Computed values

formula & space group & system & theory & remark & result & observed \\
\hline
C₁₀H₆Cl₂AuI₄N₂ & P-1 & -2% biaxial strain in the (001) plane & rVV10 & - & N(E) within ~0.4 eV of EF 0.113 states/eV per atom & - \\
Mg₂GeS₄ & Fd-3m & - & SevenNet-0 (machine-learned potential) & - & G_Hill 28.40 GPa; Hill-averaged Young's modulus 74.93 GPa; elastic constant C11 97.75 GPa; elastic constant C12 54.59 GPa; elastic constant C44 34.14 GPa; Poisson's ratio νH in the Hill approximation 0.319 & - \\
InGaSTe & R3m & - & rev-vdW-DF2 & - & formation energy -0.45 eV/atom & - \\
CaCu₂O₃ & Pmmn & -3% uniaxial strain along [100] & r2SCAN & doubtful & uniaxial stress (tension positive) -3.587 GPa & - \\
NbV₂Ge₆ & C222 & -2.25% biaxial strain in the (010) plane & r2SCAN & - & average volume per atom 14.5 Å3/atom & - \\
Ti₂Ta₂CoAl₇ & Imm2 & -1% biaxial strain in the (001) plane & PBEsol+DMFT & - & largest persistent d-electron local moment in the paramagnet 0.377 μ_B; largest unscreened (instantaneous) d-shell local moment 1.633 μ_B; mass enhancement m*/m 1.266 & - \\
Nb₃Zr₂W₃ & Immm & - & HSE06 & - & calculated band gap Eg 0.00 eV & - \\
YNiSb & F-43m & -0.8% biaxial strain in the (001) plane & LDA & - & average volume per atom 19.8 Å3/atom & unstrained YNiSb (F-43m): volume = 20.96 Å³/atom (diffraction) \\
CuAu₅In₂ & Pmm2 & -1% biaxial strain in the (010) plane & r2SCAN & doubtful: the k-mesh, or the interpolation on it, may be too coarse & N(E) within ~0.2 eV of EF 0.315 states/eV per atom & - \\
VCr₂ & P2₁/m & on the lattice of VMo2 & r2SCAN & - & reflectivity at 589 nm 61.62 %; index of refraction at 589 nm 4.408; optical extinction coefficient at a wavelength of 589 nm 4.086; index of refraction at 193 nm 0.881; optical extinction coefficient at a wavelength of 193 nm 2.573 & - \\
BaGd2Se3 & P-3m1 & - & LDA & not the ground state & net magnetization 2.25 μB per atom & - \\
SrCa₂WN₄ & Pmn2₁ & - & HSE06 & - & strong optical absorption onset E_onset at 10 μm⁻¹ 4.392 eV; reflectivity at 589 nm 14.30 %; index of refraction at 589 nm 2.216; optical extinction coefficient at a wavelength of 589 nm 0.000; index of refraction at 193 nm 2.195; optical extinction coefficient at a wavelength of 193 nm 1.131 & - \\
Eu₂MgH₆ & P-3m1 & - & PBEsol & - & net magnetization 1.56 μB per atom & - \\
ZrTiSe2Te2 & P-3m1 & - & rev-vdW-DF2 & - & average volume per atom 26.0 Å3/atom & - \\
Fr₂PdF₅ & P4/mmm & +1% biaxial strain in the (001) plane, other dimensions held & r2SCAN & - & nearest-neighbor distance averaged over all atoms 2.302 Å; shortest bond length from Pd to its first coordination sphere 1.968 Å; largest Pd–ligand distance in the first coordination shell 2.163 Å & - \\
ZnAt₂ & I-42d & - & HSE06 & - & average volume per atom 43.9 Å3/atom & - \\
Ir₇Ni₃ & C2/m & +2.25% biaxial strain in the (001) plane & PBEsol & - & unit-cell edge length a 13.82 Å; lattice constant b 3.834 Å; unit-cell parameter c 5.225 Å; D_calc 18.74 g/cm^3; nearest-neighbor distance averaged over all atoms 2.602 Å; shortest bond length from Ir to its first coordination sphere 2.599 Å & - \\
InGa₄P₂As₃ & Imm2 & -1% uniaxial strain along [010] & PBEsol & - & effective mass of electrons 0.05 m₀ & - \\
Y₃Ni₂Ag₃ & P-62m & +1% biaxial strain in the (0001) plane & r2SCAN & - & unit-cell edge length a 7.256 Å; unit-cell parameter c 3.593 Å; D_calc 7.173 g/cm^3; nearest-neighbor distance averaged over all atoms 2.838 Å; shortest bond length from Ni to its first coordination sphere 2.827 Å; largest Ni–ligand distance in the first coordination shell 2.858 Å & - \\
CsRuO₃ & P2₁/c & - & PBEsol & not the ground state & average of the 5 shortest interatomic distances from the Cs site 3.121 Å & - \\
Li₅CuO₂Te & P4/mmm & - & PBEsol & - & elastic constant C33 78.24 GPa; elastic constant C44 15.32 GPa; Poisson's ratio νH in the Hill approximation 0.304; longitudinal wave velocity of the polycrystalline aggregate 4.820 km/s; transverse acoustic velocity vT in polycrystalline form 2.558 km/s; Debye temperature (elastic) 350.8 K & - \\
Cu₂GeS₃ & Imm2 & +1.5% biaxial strain in the (100) plane & r2SCAN & - & unit-cell edge length a 3.697 Å; lattice constant b 11.27 Å; unit-cell parameter c 5.356 Å; D_calc 4.404 g/cm^3; nearest-neighbor distance averaged over all atoms 2.260 Å; shortest bond length from Ge to its first coordination sphere 2.221 Å & unstrained Cu2GeS3 (cubic, F-43m): density = 4.45 g/cm³ (experimental, not X-ray) \\
YRuIr & Imma & -2.4% biaxial strain in the (001) plane & r2SCAN & - & average volume per atom 17.5 Å3/atom & - \\
Sc₃Sn & Pm-3m & - & PBEsol & - & formation energy -0.47 eV/atom & - \\
Ta₄FeCu₃ & Pmmm & - & WC & doubtful: it includes the strain energy of another functional's geometry & formation energy 0.13 eV/atom & - \\
RuCo₂PtRh₂Al₆ & Pmm2 & - & HSE06 & - & calculated band gap Eg 0.00 eV & - \\
Ag₂CdGeTe₃S & P1 & P1 order with 67% unlike pairs & GW (G0W0@HSE06) & - & calculated band gap Eg 1.07 eV & - \\
Ba4TiRu3O12 & R-3m & at 7.5 GPa & PBEsol+DMFT & - & largest persistent d-electron local moment in the paramagnet 1.109 μ_B; largest unscreened (instantaneous) d-shell local moment 1.798 μ_B; mass enhancement m*/m 2.475 & - \\
Mo₃WO₁₂ & Cm & +3% biaxial strain in the (001) plane, other dimensions held & evGW@r2SCAN & - & calculated Eg^dir 4.301 eV & - \\
sulvanite-type Cu₃NbS₄ & - & - & optB88-vdW & - & mh* (harmonic average over directions) 0.774 m₀ & - \\
W₂MoS₂Se₂Te₂ & P3m1 & -3% biaxial strain in the (0001) plane & SevenNet-0+D3(BJ) (machine-learned potential) & - & total energy per atom referenced to zero strain 28.19 meV/atom; mean in-plane stress (negative in compression) -7.703 GPa & - \\
YZr2Au3 & P4/mmm & - & optB88-vdW & - & formation energy -0.61 eV/atom & - \\